Q: What does MVS give for an isolated sheet of ZrHfSe2Te2 (space group #6) (1-layer slab)?
A: The CBM depth below vacuum is 4.9 eV.

Task: estimate the SCAN+rVV10 result for a neutral Sn vacancy (next to 3 S and 3 Se) in a sheet of Sn2PtS4Se2 (27-atom cell).
Answer: computed largest energy gap near the Fermi level 0.915 eV and computed energy of the lowest unoccupied state relative to the highest occupied state 0.915 eV

In the lab, undoped CdSiP2 (chalcopyrite, I-42d) shows a band gap of 2.2 eV (0 K).
Q: What does HSE06 hybrid DFT give for Br at the P position in cadmium silicon diphosphide chalcopyrite (1 out of 16)?
A: The computed largest energy gap near the Fermi level is 1.179 eV and the computed energy of the lowest unoccupied state relative to the highest occupied state is 0.735 eV.

Task: estimate the HSE06 hybrid DFT result for the RhTiAs(110) surface (space group #216) (t_film = 6.2 Å).
Answer: CBM depth below vacuum 3.9 eV

Task: estimate the HISS result for Ge at the P position in In3PSb2 (space group #164) (1 out of 4).
Answer: mean density of states in a window of roughly ±0.4 eV centred on EF 0.397 states/eV per atom

Q: What does PET-OMat-S (machine-learned potential) give for Ge at the Sb position in In2AgAu7Sb2 (space group #12) (1 out of 4)?
A: The energy of substitution is 0.2 eV.

Task: estimate the HISS result for the In2Hf6N(10-10) surface (space group #164) (t_film = 10.8 Å) (remark: doubtful: it includes the strain energy of another functional's geometry).
Answer: surface energy 1.7 J/m^2

Task: estimate the DFT (PBEsol) result for ZnIn4P4S (space group R3m).
Answer: computed lowest direct band-gap energy E_dir 0.501 eV

Q: What does rVV10 give for a neutral Ga vacancy (next to 1 In and 3 S) in In4Ga4S3Se5 (space group P3m1) (48-atom cell, from the pure elements)?
A: The E_form is 2.2 eV.

Task: estimate the HSEsol result for Ga8InZn6 (space group #148).
Answer: computed band gap 0.0 eV

Task: estimate the DFT (PBEsol) result for the ZrHfCN(100) surface (space group #119) (t_film = 4.6 Å).
Answer: surface energy 1.9 J/m^2

Task: estimate the r²SCAN+D3(BJ) result for AtCl3 (space group #36) (remark: doubtful: it relaxed to a cell whose proportions differ from the given one's by over 8%).
Answer: G_Hill 3.95 GPa, E_VRH 10.67 GPa and Voigt-Reuss-Hill Poisson ratio ν_VRH 0.349

Task: estimate the HSE06 hybrid DFT result for the neutral Ni vacancy in NiGeP3 (space group #9) (simulation box of 30 atoms).
Answer: mean density of states in a window of roughly ±0.4 eV centred on EF 0.220 states/eV per atom

Q: What does DFT (PBEsol) give for CuMoTi2 (space group #225)?
A: The second-order elastic constant C44 is 78.13 GPa, the Voigt-Reuss-Hill Poisson ratio ν_VRH is 0.327, the longitudinal sound velocity vl (polycrystalline) is 5.957 km/s, the S-wave velocity of the polycrystalline material is 3.020 km/s and the θD from elastic constants is 412.9 K.

Q: What does HSE06 hybrid DFT give for the Ca2SrN2(11-20) surface (space group #164) (t_film = 5.9 Å)?
A: The computed lowest direct band-gap energy E_dir is 1.191 eV.

Task: estimate the HSEsol result for the magnesium orthovanadate(0001) surface (space group #166) (t_film = 9.1 Å) (remark: doubtful: it includes the strain energy of another functional's geometry).
Answer: surface energy 1.7 J/m^2

Q: What does HSE06 hybrid DFT give for the (010) surface of CaAu3Sn3 (space group P21/m) (9.4 Å film)?
A: The vacuum work function is 4.1 eV.

Task: estimate the DFT (PBEsol) result for the Al2NiTa(110) surface (space group #123) (t_film = 8.0 Å).
Answer: mean density of states in a window of roughly ±0.2 eV centred on EF 0.508 states/eV per atom

Task: estimate the DFT (PBEsol) result for the BiRhSr(010) surface (space group #11) (t_film = 9.0 Å).
Answer: surface energy 0.9 J/m^2

Q: What does r²SCAN+SOC give for the (100) surface of TiMo2Al2 (space group P4/mbm) (6.7 Å film)?
A: The surface energy is 2.8 J/m^2.

Task: estimate the SevenNet-l3i5 (machine-learned potential) result for the AgAuMg2(110) surface (space group #225) (t_film = 18.5 Å).
Answer: surface energy 0.7 J/m^2

Task: estimate the r2SCAN meta-GGA result for the (110) surface of TiHfCN (space group P4/mmm) (4.4 Å film).
Answer: vacuum work function 2.7 eV

Q: What does rMS-RPBEl give for WMoP2O8F2 (space group #2) (remark: doubtful: it includes the strain energy of another functional's geometry)?
A: The E_form is -1.9 eV atom⁻¹.

Task: estimate the BEEF-vdW result for Zn at the Ag position in AgZrHf (space group #129) (1 out of 8) (remark: doubtful: it includes the strain energy of another functional's geometry).
Answer: energy of substitution -0.2 eV

Q: What does r2SCAN meta-GGA give for N at the O position (3-fold site) in BiRh2MgO6 (space group #146) (1 out of 24)?
A: The energy of substitution is 3.1 eV.

Task: estimate the r2SCAN meta-GGA result for the Co4Fe(110) surface (space group #87) (t_film = 4.4 Å).
Answer: surface energy 2.8 J/m^2

Measurements on Ba2CaWO6 (I4/m) find a volume of 14.76 Å³/atom (diffraction).
Q: What does DFT (PBEsol) give for Ba2CaWO6 (space group C2/m)?
A: The volume per atom is 15 Å3/atom.

Task: estimate the r2SCAN meta-GGA result for a (001) film of CaCrO3 (about 8 Å thick) (remark: not the ground state).
Answer: computed band gap 0.0 eV

Task: estimate the r2SCAN meta-GGA result for Nb at the Mo position (site 2 of 4) in Mo7Ti (space group #123) (1 out of 28).
Answer: mean density of states in a window of roughly ±0.4 eV centred on EF 0.541 states/eV per atom

Q: What does DFT (PBEsol) give for Ti at the W position (next to 4 Mo and 4 W) in MoW2Nb (space group #216) (1 out of 16)?
A: The energy of substitution is -0.1 eV.

Task: estimate the DFT (PBEsol) result for the neutral La vacancy (next to 8 La and 4 Mg) in YLa2Mg (space group #99) (simulation box of 32 atoms).
Answer: mean density of states in a window of roughly ±0.4 eV centred on EF 1.240 states/eV per atom

Task: estimate the r2SCAN meta-GGA result for In3Ga2Te5 (space group I4/mmm).
Answer: a-axis lattice constant 4.336 angstrom, c 30.23 angstrom, ρ_calc 6.556 g cm⁻³, mean NN distance 3.005 angstrom and smallest interatomic separation 2.970 angstrom